Calculated properties

Mg2PN3 (Cmc21), (110) surface, ending in N over MgPN, from the bulk band edges by r2SCAN meta-GGA → valence band maximum below the vacuum level 5.49 eV
SiO₂ (silica) (Cc, monoclinic), (110) slab, top layer O, then Si, from the bulk band edges by HSE06 hybrid DFT → valence band maximum below the vacuum level 9.48 eV; vs experiment: SiO2 (amorphous): ionisation energy = 9.4 eV
β-strontium cyanamide (112̄0) (R3̄m, rhombohedral), top layer SrCN₂, then SrCN₂, from the bulk band edges by r2SCAN meta-GGA → valence band maximum below the vacuum level 4.39 eV
Ru₂Ge₃ (100) (Pbcn, orthorhombic), top layer half a layer of Ge, then Ge and Ru, from the bulk band edges by r2SCAN meta-GGA → valence band maximum below the vacuum level 4.59 eV
Cu3POSe3 (Cm), (010) surface, ending in CuPOSe over Cu, from the bulk band edges by HSE06 hybrid DFT → valence band maximum below the vacuum level 5.68 eV
LaGaTiO₅ (110) (C2/c, monoclinic), top layer O, then LaGaO, from the bulk band edges by r2SCAN meta-GGA → valence band maximum below the vacuum level 6.89 eV
Ba3SrMo4O16 (P1), (01-1) surface, ending in BaSr over 2 O, from the bulk band edges by HSE06 hybrid DFT → valence band maximum below the vacuum level 6.91 eV
SrTiO3 (P4mm), (100) surface, ending in SrO over TiO2, from the bulk band edges by HSE06 hybrid DFT → valence band maximum below the vacuum level 4.34 eV; vs experiment: SrTiO3 (cubic perovskite, Pm-3m): ionisation energy = 7.5 eV ((001) face, photoelectron spectroscopy)
Y₃InO₆ (101̄1) (R3̄, rhombohedral), top layer half a layer of In, then YO, from the bulk band edges by HSE06 hybrid DFT → valence band maximum below the vacuum level 6.53 eV
Y₂Si₉B₃₆C (201̄) (Cm, monoclinic), top layer half a layer of Y, then Si, from the bulk band edges by r2SCAN meta-GGA → valence band maximum below the vacuum level 4.77 eV
C₂₂H₂₄CuN₄O₄ (010) (P1̄, triclinic), top layer H (out of C₂H), then CH₂, 2 C (out of C₂H) and H, from the bulk band edges by r²SCAN+rVV10 → valence band maximum below the vacuum level 5.15 eV
Bi₂Cu₂O₂TeS (102) (P4mm, tetragonal), top layer O, then Cu and Te, from the bulk band edges by r2SCAN meta-GGA → valence band maximum below the vacuum level 4.42 eV